We ran PBE on Al3AsSb2 (space group No. 115) (+1.5% [001] uniaxial strain) and found that its volume is 28.1 Å³/atom.
When TiCrHfN3 (space group No. 44) is calculated with PBE, the volume is 10.2 Å³/atom.
When CuCo (space group No. 227) is calculated with MEAM (force field), the volume is 11.6 Å³/atom.
When Ti2BiKO6 (space group No. 225) is calculated with r²SCAN, the volume is 11.8 Å³/atom.
When Be2RbBO3F2 (space group No. 155) is calculated with r²SCAN+D3(BJ), the volume is 12.1 Å³/atom. In the lab, it shows a volume of 12.53 Å³/atom (293 K, diffraction).
We ran PBE on Li3AgC2O6 (space group C2/m) (at 12 GPa) and found that its volume is 9.0 Å³/atom.
We ran r²SCAN on scandium tantalate (space group No. 36) (-1.2% [100] uniaxial strain) and found that its volume is 12.7 Å³/atom.
We ran r²SCAN+D3(BJ) on bcc rubidium (+3% [001] uniaxial strain) and found that its volume is 92.2 Å³/atom. In the lab, unstrained Rb (Im-3m) shows a volume of 88.23 Å³/atom (77 K, diffraction).
We ran GFN1-xTB (tight binding) on HfTi3CN3 (space group No. 160) and found that its volume is 9.8 Å³/atom.
When rocksalt hafnium monocarbide is calculated with r²SCAN, the volume is 12.5 Å³/atom.
When CdSnO2 (space group P4/nmm) (at 3 GPa) is calculated with r²SCAN, the volume is 18.9 Å³/atom.
When ZnHg7Se3Te5 (space group No. 160) is calculated with Stillinger-Weber (force field), the volume is 30.8 Å³/atom.
We ran PBE on AlRuLa2O6 (space group No. 148) and found that its volume is 11.9 Å³/atom.
We ran PBEsol on Ni5CoPtMn (space group No. 47) and found that its volume is 11.3 Å³/atom.
We ran PBEsol on wurtzite aluminum antimonide and found that its volume is 29.3 Å³/atom. In experiments on AlSb (F-43m), the volume is 28.86 Å³/atom (diffraction).
We ran PBE+D3(BJ) on BiSb3Te6 (space group No. 160) and found that its volume is 32.0 Å³/atom.
We ran PET-OMAD-S (machine-learned potential) on NaCl-type lithium iodide and found that its volume is 25.6 Å³/atom. As measured, LiI (Fm-3m) has a volume of 27.00 Å³/atom (diffraction).
We ran PBEsol on Cd2SeTe (space group No. 166) (-1.2% [0001] uniaxial strain) and found that its volume is 24.6 Å³/atom.
When 3C-SiC (space group F-43m) is calculated with PET-OMAD-S (machine-learned potential), the volume is 10.3 Å³/atom. In experiments on SiC (F-43m), the volume is 10.35 Å³/atom (diffraction).
When ZnCd2S2Se (space group No. 44) ((010)-plane biaxial strain: -0.8%) is calculated with LDA, the volume is 23.2 Å³/atom.
We ran MACE-MPA-0 (machine-learned potential) on SnSi4 (space group No. 8) ((001)-plane biaxial strain: +1.2%) and found that its volume is 23.7 Å³/atom.
We ran PET-OMat-S (machine-learned potential) on vacancy-ordered double perovskite Cs2SnBr6 (space group Fm-3m) and found that its volume is 39.8 Å³/atom.
When Zr5TiN6 (space group No. 187) is calculated with r²SCAN, the volume is 11.7 Å³/atom.
When MnLi2Na2O4 (space group No. 63) is calculated with PBE+U, the volume is 12.6 Å³/atom.
We ran LDA on ZnAc2Ge (space group No. 225) and found that its volume is 27.3 Å³/atom.
When AlNbHfLu (space group No. 25) is calculated with PET-OMat-S (machine-learned potential), the volume is 21.1 Å³/atom.
When Ti5CN4 (space group Immm) (-1.6% uniaxial strain along [001]) is calculated with CHGNet 0.3.0 (machine-learned potential), the volume is 9.7 Å³/atom.
When SnSi3 (space group No. 164) ((10-10)-plane biaxial strain: -1%) is calculated with PET-OMat-S (machine-learned potential), the volume is 23.6 Å³/atom.
We ran PBEsol on hafnium titanate (space group No. 59) (external pressure of 8 GPa) and found that its volume is 9.9 Å³/atom.
When YScTa2O8 (space group P2) (+0.75% biaxial strain in the (010) plane) is calculated with r²SCAN, the volume is 12.3 Å³/atom.
We ran PBEsol on Al5Ga5C6N2 (space group No. 156) and found that its volume is 11.7 Å³/atom.
We ran r²SCAN on MoNbTaP3 (space group No. 38) (+2% [100] uniaxial strain) and found that its volume is 15.5 Å³/atom.